Simulation summary

formula  space group  system  functional  remark  computed band gap [eV]  lab value
1T-hafnium disulphide  -  -  SCAN  -  1.11  band gap 2.01 eV (CdI2-type layered hexagonal, single crystal, 300 K, optical absorption)
wurtzite aluminum nitride(11-20) surface  -  7.8 Å thick film  revPBE  -  2.83  bulk AlN (wurtzite, P63mc): band gap 6.2 eV (300 K, direct)
indium(III) antimonide  -  (100) film, thickness of about 12 Å, with substitution of the outermost Sb by P  rVV10  -  0.00  -
WP2  C2/m  (100) surface, 14.9 Å film  optB88-vdW  -  0.00  bulk WP2 (Cmc21): band gap 0 eV (a metal, no gap)
HgCd3SSe3  R3m  -  HSE06@PBE  -  1.09  -
Al3In2GaTe3Se3  -  sheet  HSE06@PBE  -  2.58  -
pyrite-type PtBi2  Pa-3  -  DFT (LDA)  -  0.00  band gap 0 eV (β, a metal, no gap)
AgO4I(100) surface  I-42m  13.0 Å thick film  hybrid DFT (HSE06)  doubtful: the step to a band edge, which was taken from another method's bands, may not hold here  1.48  bulk AgO4I (I41/a): optical gap 1.69 eV (powder, direct, UV-vis diffuse reflectance)
AlGaNP(11-20) surface  P3m1  7.0 Å thick film  DFT-PBEsol  -  1.08  -
HgSnCO  R3m  (11-20) surface, 7.2 Å film  r2SCANh  -  1.39  -
GeSi2O6  C2/c  -  HSE06@PBE  -  5.18  -
BaSeS3(001) surface  P21/m  13.6 Å thick film  DFT-PBEsol  -  0.98  -